DFT results

r2SCAN+SOC gives tantalum mononitride in P6₃mc a volume of 12.9 Å³/atom. As measured, TaN (P6/mmm) has a volume of 11.28 Å³/atom (diffraction).
PET-OMat-S (machine-learned potential) predicts that europous carbonate in R3m has a volume of 13.5 Å³/atom.
PET-OMat-S (machine-learned potential) gives Fe₂Pt₃Ni₃ in Pmmm a volume of 12.6 Å³/atom.
MACE-MPA-0+D3(BJ) (machine-learned potential) gives Sn₂S₃Se in Cm (biaxial ε∥ = +1.5%, (100) plane) a volume of 23.5 Å³/atom.
revPBE predicts that Ag₂CdPb in F4̄3m has a volume of 23.2 Å³/atom.
DFT (LDA) predicts that tetrataenite (NiFe) (uniaxial [001] strain of +1.5%) has a volume of 10.5 Å³/atom. In experiments on unstrained NiFe (P4/mmm), the volume is 11.49 Å³/atom (diffraction).
DFT-PBEsol predicts that NiAl₂ in Fm3̄m has a volume of 14.9 Å³/atom.
SevenNet-l3i5 (machine-learned potential) gives B₃P₂As in Cmc2₁ a volume of 12.4 Å³/atom.
DFT (LDA) predicts that lanthanum orthotantalate in P4̄m2 has a volume of 12.0 Å³/atom. Experimentally, LaTaO4 (Cmc21) has a volume of 13.70 Å³/atom (diffraction).
MACE-MPA-0+D3(BJ) (machine-learned potential) gives Li₉P₂N in R3̄m a volume of 15.8 Å³/atom.
DFT-PBE gives w-boron nitride a volume of 6.0 Å³/atom. Experiment gives BN (F-43m) a volume of 5.91 Å³/atom (diffraction).
DFT-PBE predicts that RbAgO in I4/mmm has a volume of 25.6 Å³/atom. Measurements on it find a volume of 23.74 Å³/atom (diffraction).
revPBE gives GeSi₅ in Imm2 a volume of 21.2 Å³/atom.
DFT-PBEsol gives rock-salt gallium(III) nitride a volume of 9.4 Å³/atom. Experiment gives GaN (P63mc) a volume of 11.52 Å³/atom (diffraction).
DFT-PBE predicts that rock-salt rubidium chloride has a volume of 37.5 Å³/atom. In the lab, it shows a volume of 35.60 Å³/atom (diffraction).
SCAN predicts that Ta₃NbAs₃P in C2 has a volume of 16.7 Å³/atom.
DFT-r2SCAN gives Hf₂Ta₅N₇ in C2/m a volume of 10.9 Å³/atom.
DFT-r2SCAN gives GaScIn₂N₄ in Cm a volume of 11.6 Å³/atom.
DFT-PBE gives Si5P6O25 in R-3 (+2.4% biaxial strain in the (0001) plane) a volume of 12.9 Å³/atom.
SevenNet-0 (machine-learned potential) predicts that SrAl₂TiO₆ in I4̄2m has a volume of 10.2 Å³/atom.
PET-MAD-S 1.6 (machine-learned potential) predicts that Tl₃NbS₂Se₂ in Fmm2 (biaxial ε∥ = -2.4%, (001) plane) has a volume of 29.3 Å³/atom.
WC predicts that MgZnGeSb₂ in P6̄m2 (pressurized to 0.5 GPa) has a volume of 26.2 Å³/atom.
DFT-PBEsol gives BaSrZr₂S₆ in P6̄m2 (pressurized to 2 GPa) a volume of 23.0 Å³/atom.
PBE+D3(BJ) gives elemental selenium in P3₁21 (uniaxial [112̄0] strain of -2%) a volume of 24.2 Å³/atom. Measurements on unstrained Se (P3221) find a volume of 27.10 Å³/atom (diffraction).
DFT-PBEsol predicts that YScTa2O8 in P2 (+1.6% uniaxial strain along [010]) has a volume of 12.2 Å³/atom.
MACE-MPA-0 (machine-learned potential) gives yttrium monoaluminate in R32 (uniaxial [11̄00] strain of +2.4%) a volume of 11.8 Å³/atom. As measured, unstrained YAlO3 (P63/mmc) has a volume of 12.34 Å³/atom (diffraction).
DFT-PBEsol gives HfZr2Nb2N5 in I4mm a volume of 11.2 Å³/atom.
MACE-MPA-0+D3(BJ) (machine-learned potential) predicts that BiSb₃Se₄Te₂ in Pm (biaxial ε∥ = +1.5%, (001) plane) has a volume of 28.8 Å³/atom.
MACE-MPA-0+D3(BJ) (machine-learned potential) predicts that TiF₂Br₂ in Cmmm (biaxial ε∥ = +1.6%, (010) plane) has a volume of 26.0 Å³/atom.
MACE-MPA-0 (machine-learned potential) gives InGaAl₂O₆ in Cm (uniaxial [100] strain of -3%) a volume of 11.0 Å³/atom.
DFT-PBEsol predicts that orthorhombic chromium monoboride has a volume of 8.1 Å³/atom. In the lab, CrB (Cmcm) shows a volume of 8.50 Å³/atom (diffraction).
PET-MAD-S 1.6 (machine-learned potential) predicts that InCu₃O₂ in P2 (biaxial ε∥ = +3.6%, (001) plane) has a volume of 15.3 Å³/atom.